DFT results

[HSE06] Fr2NaSbF6 in Fm-3m: calculated minimum vertical gap between the valence and conduction bands = 5.65 eV, calculated E_gap with SO coupling = 5.15 eV, calculated direct band gap with SOC = 5.52 eV
[HSE06] Ca2TeSe in R-3m: calculated minimum vertical gap between the valence and conduction bands = 3.29 eV, calculated E_gap with SO coupling = 2.03 eV, calculated direct band gap with SOC = 3.17 eV
[r²SCAN] NH6PO4 in I-42d: calculated minimum vertical gap between the valence and conduction bands = 6.31 eV [observed: optical gap = 6.8 eV (approximate one-photon absorption edge)]
[HSE06] Sr3CoTaO7 in Fmm2: calculated minimum vertical gap between the valence and conduction bands = 2.54 eV, calculated E_gap with SO coupling = 1.93 eV
[HSE06] RbLiThSe3 in Cmcm: calculated minimum vertical gap between the valence and conduction bands = 3.19 eV, calculated E_gap with SO coupling = 3.11 eV, calculated direct band gap with SOC = 3.18 eV
[HSE06] RbIn2TaCl8 in P2/m: calculated minimum vertical gap between the valence and conduction bands = 1.56 eV, calculated E_gap with SO coupling = 1.48 eV, calculated direct band gap with SOC = 1.52 eV
[HSE06] BiAsS3 in Pnma: calculated minimum vertical gap between the valence and conduction bands = 1.18 eV, calculated E_gap with SO coupling = 0.52 eV, calculated direct band gap with SOC = 0.52 eV
[HSE06] Cs2TlRuF6 in Fm-3m: calculated minimum vertical gap between the valence and conduction bands = 2.70 eV
[HSE06] CaSnO3 in C2/c: calculated minimum vertical gap between the valence and conduction bands = 4.07 eV, calculated E_gap with SO coupling = 4.00 eV, calculated direct band gap with SOC = 4.07 eV [observed: CaSnO3 (Pnma): optical gap = 4.44 eV (at an unstated temperature)]
[HSE06] Ba2Zn2Sb3 in C2/m: calculated minimum vertical gap between the valence and conduction bands = 0.35 eV, calculated E_gap with SO coupling = 0.20 eV, calculated direct band gap with SOC = 0.31 eV
[HSE06] K3Cd2Cl2F5 in I4/mmm: calculated minimum vertical gap between the valence and conduction bands = 5.42 eV, calculated E_gap with SO coupling = 5.28 eV
[HSE06] GdFe(CN)6·4H2O in Cmcm: calculated minimum vertical gap between the valence and conduction bands = 2.85 eV